Calculated properties

Mn2NiO3 (space group P-3m1) was studied in r2SCAN, where its electronic density of states near the Fermi level (within about 0.2 eV) equals 1.129 states/eV per atom, its spin polarization near the Fermi level equals -32.97 % and its maximum spin magnetic moment on a single atom equals 4.024 μB.
Within PBEsol, CaYb (space group Pmmn) (uniaxial [100] strain of -1.5%) is found to have a maximum distance from Ca to its first-shell neighbors of 3.823 Å and a strain averaged over the two transverse directions of 0.440 %.
Within LDA, AgInSn (space group Cm) is found to have a ΔEf of -0.03 eV atom⁻¹.
Within GFN1-xTB (tight binding), a freestanding sheet of MoS4W (-2% in-plane uniaxial strain perpendicular to the shortest lattice vector) is found to have a theoretical minimum direct band gap of 1.861 eV.
Experimentally, NSc (rock-salt, Fm-3m) has a smallest direct gap of 2.1 eV. h-NSc was studied in GW (G₀W₀@PBE), where its theoretical minimum direct band gap equals 2.140 eV.
Ag9AuInSn (space group P4mm) was studied in PBE, where its electronic density of states near the Fermi level (within about 0.4 eV) equals 0.295 states/eV per atom.
AlIn2N5Sc2 (space group R3m) was studied in PBE, where its directionally averaged hole effective mass (harmonic mean) equals 0.564 m₀.
Within PET-MAD-S 1.6 (machine-learned potential), Ti3HfCN3 (space group R3m) is found to have a minimum optical phonon frequency ω_min at the Γ point (imaginary modes negative) of 114.4 cm⁻¹.
Within LDA, Ge2Si5Sn (space group R3m) is found to have a V/N of 21.6 Å^3/atom.
Within PBE, Si4TiW (space group Amm2) is found to have an electronic density of states near the Fermi level (within about 0.2 eV) of 0.561 states/eV per atom.
Within MACE-MPA-0 (machine-learned potential), F2NbTe (space group P4/mmm) is found to have a V/N of 22.9 Å^3/atom.
Within PET-OMat-S (machine-learned potential), LiRuP (space group P-62m) (remark: without LO-TO splitting) is found to have a highest optical phonon frequency at Γ of 496 cm⁻¹.
Within PBEsol, Bi2O2Se (space group I4/mmm) (uniaxial [001] strain of +3%) is found to have a strain averaged over the two transverse directions of -0.548 %.
A freestanding sheet of ReSSe was studied in r2SCAN, where its electronic density of states near the Fermi level (within about 0.2 eV) equals 0.571 states/eV per atom.
Bi3GaO6 (space group R3) was studied in PBE, where its minimum optical phonon frequency ω_min at the Γ point (imaginary modes negative) equals 78.00 cm⁻¹.
GaInSeTe (space group P2/m) (uniaxially strained by +1.6% along [001], zero transverse strain) was studied in PET-MAD-S 1.6 (machine-learned potential), where its E(ε) − E(0) equals 1.174 meV per atom and its stress along the uniaxial loading direction (positive for tension) equals 0.901 GPa.
N3Nb2Ta (space group P-6m2) was studied in MACE-MPA-0 (machine-learned potential), where its ΔEf equals -1.09 eV atom⁻¹.
HfWN2 (space group P-6m2) (-2.4% uniaxial strain along [0001]) was studied in r2SCAN, where its electronic density of states near the Fermi level (within about 0.2 eV) equals 0.369 states/eV per atom.
Within PBEsol, HfZrSiGeO8 (space group Imm2) is found to have a ΔEf of -2.81 eV atom⁻¹.
Measurements on F3Sc (Pm-3m) find a volume of 16.15 Å³/atom (300 K, diffraction). F3Sc (space group Pm-3m) was studied in vdW-DF2, where its V/N equals 17.3 Å^3/atom.
Within PW91, Cs3Rb (space group Fm-3m) ((111) biaxial strain, ε = -2%) is found to have an electronic density of states near the Fermi level (within about 0.2 eV) of 0.759 states/eV per atom and a Fermi velocity averaged over the Fermi surface of 5.582 10⁵ m/s.
Within PET-MAD-S 1.6 (machine-learned potential), O3PbZr (space group P4mm) (+2% biaxial strain parallel to (001), zero out-of-plane strain) is found to have an E(ε) − E(0) of 11.28 meV per atom and an average in-plane stress (σxx + σyy)/2 (tensile > 0) of 5.896 GPa.
Within AM05, Cd2ZnS3 (space group I-4m2) (+3% biaxial strain in the (001) plane, other dimensions held) is found to have an E(ε) − E(0) of 15.81 meV per atom and an average in-plane stress (σxx + σyy)/2 (tensile > 0) of 3.400 GPa.
Within PBE, PdPtSi2 (space group Pmc2_1) is found to have a maximum distance from Si to its first-shell neighbors of 2.849 Å.